Computed values

r²SCAN predicts that CrB-type HfAl in Cmcm has a ρ_calc of 9.091 g/cm³, a mean nearest-neighbour distance of 2.745 Å, an a of 3.237 Å, a b of 10.83 Å, a c-axis lattice parameter of 4.284 Å and an average distance from the Al site to its 9 nearest neighbors of 2.844 Å. Experimentally, it has a density of 8.97 g/cm³ (Bf type, powder, directly measured density) and a = 3.253, b = 10.831, c = 4.282 Å (quoted from Edshammar, on the paper's own axes).
r²SCAN predicts that Ni2CuGa in P4/mmm has a ρ_calc of 9.198 g/cm³, a mean nearest-neighbour distance of 2.487 Å, an a of 3.673 Å, a c-axis lattice parameter of 3.353 Å and an average distance from the Ni site to its 12 nearest neighbors of 2.524 Å.
r²SCAN gives Pb5Si3 in Amm2 a ρ_calc of 7.188 g/cm³, a mean nearest-neighbour distance of 2.607 Å, an a of 4.502 Å, a b of 8.047 Å and an average distance from the Pb site to its 4 nearest neighbors of 2.961 Å.
r²SCAN gives Ag2CaSnCl6 in R3 a ρ_calc of 3.672 g/cm³, a mean nearest-neighbour distance of 2.701 Å, an a of 6.993 Å, a c-axis lattice parameter of 18.81 Å and an average distance from the Ca site to its 6 nearest neighbors of 2.753 Å.
r2SCAN+D3(BJ) predicts that tellurium(IV) oxide in P42/mbc has a ρ_calc of 5.457 g/cm³, a mean nearest-neighbour distance of 1.874 Å, an a of 8.526 Å, a c-axis lattice parameter of 5.344 Å and an average distance from the Te site to its 3 nearest neighbors of 1.906 Å. In experiments on TeO2 (α (paratellurite), P41212), the density is 6 g/cm³ (single crystal).
r²SCAN gives L12 Pt3Ag (+0.8% isotropic strain within the (001) plane) a ρ_calc of 18.33 g/cm³, a mean nearest-neighbour distance of 2.802 Å, a smallest first-neighbour distance of silver of 2.802 Å, a maximum first-shell Ag–neighbour separation r_max of 2.829 Å and an out-of-plane strain ε_⊥ for the (001) orientation of -1.129 %.
r²SCAN predicts that CdZnHg2Se3Te in Cm has a ρ_calc of 6.738 g/cm³, a mean nearest-neighbour distance of 2.592 Å, an a of 16.17 Å, a b of 4.326 Å, a c-axis lattice parameter of 7.497 Å and a β (conventional cell) of 117.5 degrees.
r²SCAN predicts that Ti4C3 in C2/m has a ρ_calc of 4.681 g/cm³, a mean nearest-neighbour distance of 2.099 Å, an a of 11.19 Å, a b of 3.093 Å, a c-axis lattice parameter of 5.251 Å and a β (conventional cell) of 117.3 degrees.
PBEsol predicts that diyttrium triselenide in P-3m1 has a ρ_calc of 5.354 g/cm³, a mean nearest-neighbour distance of 2.820 Å, an a of 4.456 Å, a c-axis lattice parameter of 7.478 Å and a mean first-shell distance at the Se site of 2.942 Å. Experiment gives Y2Se3 (Fddd) a density of 5.13 g/cm³.
r²SCAN predicts that IrAsS in Pca21 has a ρ_calc of 10.13 g/cm³, a mean nearest-neighbour distance of 2.345 Å, an a of 5.812 Å, a b of 5.816 Å, a c-axis lattice parameter of 5.807 Å and an average distance from the As site to its 4 nearest neighbors of 2.409 Å. Experimentally, IrAsS (pyrite type, Pa-3) has a density of 10.23 g/cm³ (298 K, X-ray density).
r²SCAN gives ordered Al1.5Ga0.5Se3 in Cm a ρ_calc of 3.713 g/cm³, a mean nearest-neighbour distance of 2.374 Å, an a of 13.16 Å, a b of 7.091 Å, a c-axis lattice parameter of 7.110 Å and a β (conventional cell) of 122.7 degrees.
r²SCAN predicts that ZrAu in Cmcm has a ρ_calc of 11.74 g/cm³, a mean nearest-neighbour distance of 2.832 Å, an a of 3.477 Å, a b of 10.59 Å, a c-axis lattice parameter of 4.428 Å and an average distance from the Au site to its 11 nearest neighbors of 3.008 Å.
r2SCAN+D3(BJ) gives HfSeS4 in P-1 a ρ_calc of 4.864 g/cm³, a mean nearest-neighbour distance of 2.511 Å and a mean interatomic distance between selenium and its 6 nearest neighbouring atoms of 2.512 Å.
r²SCAN gives ordered In0.6Al0.4N in I-4m2 a ρ_calc of 5.839 g/cm³, a mean nearest-neighbour distance of 2.035 Å, an a of 3.348 Å, a c-axis lattice parameter of 23.77 Å and an average distance from the N site to its 4 nearest neighbors of 2.058 Å.
r²SCAN gives ZrTiAu in I4mm a ρ_calc of 9.779 g/cm³, a mean nearest-neighbour distance of 2.830 Å, an a of 3.167 Å, a c-axis lattice parameter of 11.38 Å and an average distance from the Au site to its 13 nearest neighbors of 3.043 Å.
r²SCAN predicts that K2MgZnF6 in Fm-3m has a ρ_calc of 3.621 g/cm³, a mean nearest-neighbour distance of 2.159 Å, an a of 8.026 Å, a mean interatomic distance between zinc and its 6 nearest neighbouring atoms of 2.029 Å and a mean interatomic distance between magnesium and its 6 nearest neighbouring atoms of 1.984 Å.
r²SCAN gives LaVO4 in I41/a (started as C2/c) a ρ_calc of 5.221 g/cm³, a mean nearest-neighbour distance of 1.855 Å, an a of 5.203 Å, a c-axis lattice parameter of 11.93 Å and a shortest interatomic distance involving V of 1.723 Å.
r2SCAN+D3(BJ) predicts that Bi3AsSe3Te3 in R3m has a ρ_calc of 7.292 g/cm³, a mean nearest-neighbour distance of 2.928 Å, an a of 4.180 Å, a c-axis lattice parameter of 59.67 Å and an average distance from the As site to its 6 nearest neighbors of 2.936 Å.
r²SCAN predicts that BaLaAuO4 in I4mm has a ρ_calc of 7.907 g/cm³, a mean nearest-neighbour distance of 2.206 Å, an a of 3.860 Å, a c-axis lattice parameter of 15.15 Å and an average distance from the Au site to its 6 nearest neighbors of 2.271 Å.
r²SCAN gives ZrRu2Si2 in I4/mmm a ρ_calc of 7.482 g/cm³, a mean nearest-neighbour distance of 2.492 Å, an a of 4.078 Å, a c-axis lattice parameter of 9.328 Å and an average distance from the Ru site to its 4 nearest neighbors of 2.340 Å.
r²SCAN gives HfV2Si6 in C222 a ρ_calc of 6.046 g/cm³, a mean nearest-neighbour distance of 2.508 Å, an a of 4.724 Å, a b of 8.075 Å, a c-axis lattice parameter of 6.465 Å and an average distance from the Hf site to its 10 nearest neighbors of 2.679 Å.
r²SCAN gives Ga3SbTe2 in P-3m1 a ρ_calc of 6.592 g/cm³, a mean nearest-neighbour distance of 2.879 Å, an a of 4.108 Å, a c-axis lattice parameter of 10.10 Å and an average distance from the Ga site to its 6 nearest neighbors of 2.910 Å.
r²SCAN gives Ba4RhAsBrCl in P2/m a ρ_calc of 4.861 g/cm³, a mean nearest-neighbour distance of 3.190 Å, an a of 8.010 Å, a b of 4.637 Å, a c-axis lattice parameter of 8.196 Å and a β (conventional cell) of 109.0 degrees.
HSE06 gives LuSc3S4F4 in I4mm a ρ_calc of 5.029 g/cm³, a mean nearest-neighbour distance of 2.450 Å, an a of 5.062 Å, a c-axis lattice parameter of 13.25 Å, a mean interatomic distance between scandium and its 4 nearest neighbouring atoms of 2.334 Å and a mean interatomic distance between lutetium and its 4 nearest neighbouring atoms of 2.342 Å.